First-principles data

Compound & Space group & Case & Method & Remark & Calculated VBM–CBM gap [eV] & experiment \\
\hline
BaSr3Li3AgAs4 & Cm & - & RS-DDH+SOC & - & 1.29 & - \\
Ge5Si2C & P3m1, No. 156 & +1.5% [11-20] uniaxial strain, lateral dimensions fixed & HISS & - & 0.00 & - \\
YMo5 & P4/mmm, No. 123 & at the lattice parameters of ScMo5 & PBEsol+DMFT & - & 0.00 & - \\
In2B3P2Sb3 & Imm2, No. 44 & at the lattice parameters of In2B3As2Sb3 & LDA & - & 0.00 & - \\
MnO & F-43m & - & HISS & doubtful & 1.19 & MnO (Fm-3m): band gap 3.6 eV \\
BaSrMg & F-43m, No. 216 & - & AM05 & - & 0.00 & - \\
CaCdAl8O14 & C2 & -0.75% uniaxial strain along [010] & HSE06 & - & 5.24 & - \\
FeCu2Al4 & I4/mmm, No. 139 & - & HSE03 & - & 0.00 & - \\
TiWC & Pmn21, No. 31 & - & HSE06 & - & 0.00 & - \\
Ag4Cl3Br & Pm-3m, No. 221 & - & DD-r2SCANH & - & 2.84 & - \\
wurtzite aluminum phosphide & P63mc, No. 186 & +1.6% biaxial (0001) strain at constant perpendicular cell length & AM05 & - & 1.84 & unstrained AlP (cubic, F-43m): band gap 2.4 eV (298 K) \\
Au4Mg3In5 & P-43m & - & PBEsol & - & 0.00 & - \\
NaSbTe2 & R3m & - & MS2 & - & 0.57 & NaSbTe2 (alloy, Fm-3m): band gap 0.47 eV \\
Y2H2SeS3 & Pm & -0.75% uniaxial strain along [010] & HSE06+D3(BJ) & - & 2.72 & - \\
germanium diiodide (GeI2) & P3m1, No. 156 & - & LDA & - & 1.82 & GeI2 (P-3m1): band gap 2.59 eV (optical measurement) \\
Sc3AlN4 & Pm-3m & at 20 GPa & PBE0 & - & 1.96 & - \\
titanium carbide (TiC) & P-6m2, No. 187 & - & HISS & - & 0.00 & - \\
Li2BaMg2Ge2 & R-3m & - & r²SCAN & - & 0.00 & - \\
In4AsP3 & Cm, No. 8 & - & WC & - & 0.24 & - \\
Y2NBi & P4/nmm, No. 129 & (110) in-plane biaxial strain of -1% & HSE12+SOC & - & 0.00 & - \\
In6AlP7 & R3m & - & HSE06 & - & 1.61 & - \\
AlInGaBAs4 & Pm, No. 6 & pressurized to 6 GPa & vdW-DF2 & doubtful: the gap is so narrow that the bands may be crossed or inverted & 0.06 & - \\
LaAgOSe & P4/nmm, No. 129 & uniaxial strain ∥ [001]: +1% & DD-RSH-CAM+SOC & - & 2.46 & - \\
Hf2RuCu & Fm-3m, No. 225 & uniaxial strain ∥ [110]: -1.6% & HSE06 & - & 0.00 & - \\